First-principles data

Crystal	Symmetry	System	Functional	Remark	Magnetic moment [μB per atom]	experimental value
CrPbTe3	-	2D form	PW91	-	0.6	-
FeNiO4Zn	Imma	under biaxial strain of +1% in the (100) plane	HSEsol	-	0.0	-
O5VW	Pmn21	constrained to the SnWO5 lattice	GGA-PBE	-	0.1	-
Rb2MnS2	Ibam	-	PBE0	not the ground state	1.0	-
HfSe4V	P21/c	-	GGA-PBEsol	-	0.2	-
IrNa4O6Ru	C2	-	GGA-PBE	-	0.2	-
As2MnO8Sn	C2/c	-	r²SCAN	-	0.2	-
NiPt	R-3m	-	GGA-PBE	-	0.5	Ni0.5Pt0.5 (alloy, Fm-3m): saturation moment per atom 0.22 μB (average moment per atom)